| Formula | Space group | Functional | Result | experiment |
|---|---|---|---|---|
| Li₃IBr₂ | Cmc2₁, No. 36 | r²SCAN | computed energy gap 5.2 eV | - |
| cubic double perovskite WMgBa₂O₆ | - | r²SCAN | highest zone-centre vibrational wavenumber excluding the longitudinal-optical (LO) shift 811 cm-1; position of the strongest Raman peak between 120 and 400 cm⁻¹ 122 cm-1; Raman efficiency of the most intense line between 120 and 400 cm⁻¹ 128.8 10⁻⁹ per cm and steradian; total Raman scattering efficiency in the 120–400 cm⁻¹ range (excluding LO modes) 128.8 10⁻⁹ per cm and steradian; peak area of the strongest Raman mode in the 120–400 cm⁻¹ region normalized to the area of the entire spectrum 23 % | highest zone-centre phonon 813 cm⁻¹ (powder, Raman) |
| ZrTe₃ | P2₁/m, No. 11 | r2SCAN+rVV10 | smallest unscreened plasma frequency for any polarisation direction 0.75 eV; maximum directional plasma frequency ω_p,max 5.19 eV; RMS Fermi velocity v_F,rms 6.24 10⁵ m/s; resistivity–mean free path product 32.7 10⁻¹⁶ Ω m²; ρλ along the best axis 15.1 10⁻¹⁶ Ω m²; ρ × λ (worst-case axis) 308.3 10⁻¹⁶ Ω m² | - |
| AlRh₂Li | Fm-3m, No. 225 | r²SCAN | magnetization M 0.0 μ_B/atom | - |